Simulation summary

formula; symmetry; case; theory; remark; result; lab value
FeSe; -; sheet, +0.5% biaxial strain in its plane; DFT (LDA); doubtful; "D(E) averaged from about 0.2 eV below to about 0.2 eV above E_F 0.674 states/eV per atom; strain-induced change in total energy 0.552 meV atom⁻¹; mean normal membrane stress (tension positive) 0.456 N/m"; -
TlPd5As; P4/mmm; +2% axial strain in the [100] direction; DFT-r2SCAN; -; mean atomic volume 17 Å^3/atom; -
Zn4SiS6; Cc; -; PW91; -; electron effective mass 0.25 m₀; -
Ni4PdCo5; P3m1; -; r²SCAN+rVV10; doubtful: it includes the strain energy of another functional's geometry; heat of formation 0.0 eV/atom; -
PbCdSe2O6; Pm; -; DFT-PBE; doubtful: it includes the strain energy of another functional's geometry; heat of formation -0.9 eV/atom; -
silver chromium dioxide; C2/m; -; DFT-PBE; -; magnetic moment per atom 0.0 μ_B/atom; -
AgCo3; I4/mmm; FM state; DFT-PBEsol; -; magnetic moment per atom 1.3 μ_B/atom; -
In5Ga3P8; C2; -; AM05; -; computed smallest direct gap 0.612 eV; -
MgZn2O3; Cm; -1% uniaxial strain along [010]; DFT-PBE; -; "lattice parameter a 11.98 Å; b-axis lattice constant 3.264 Å; c 7.773 Å; mass density 4.575 g cm⁻³; average nearest-neighbour interatomic distance 1.992 Å; minimum first-shell distance around Zn 1.996 Å"; -
MoTi2N3; P-3m1; -; DFT (LDA); doubtful: it includes the strain energy of another functional's geometry; heat of formation -1.7 eV/atom; -
AlN; F-43m; -; DFT-PBEsol; -; computed smallest direct gap 4.032 eV; AlN (F-43m): smallest direct gap = 5.93 eV (film, spectroscopic ellipsometry)
L12 GaFe3; -; -; DFT (LDA); -; "D(E) averaged from about 0.2 eV below to about 0.2 eV above E_F 0.757 states/eV per atom; spin polarisation near the Fermi level 6.74 %; maximum site-projected spin moment 2.128 μB"; GaFe3 (Fm-3m): ordered moment = 1.5 μB (for Fe, 298 K, site A)
CrTi2N3; P-3m1; -; PET-OMat-S (machine-learned potential); without LO-TO splitting; highest optical phonon frequency at Γ 557 1/cm; -
SnHgPb4Se6; P-3m1; -; DFT (LDA); -; computed smallest direct gap 0.323 eV; -
indium(II) sulfide; Fm-3m; -; r²SCAN+D3(BJ); -; "D(E) averaged from about 0.2 eV below to about 0.2 eV above E_F 0.464 states/eV per atom; average v_F 7.991 10⁵ m/s"; -
magnesite (magnesium carbonate); -; -; HSE06@PBE; -; computed bandgap energy 7.1 eV; -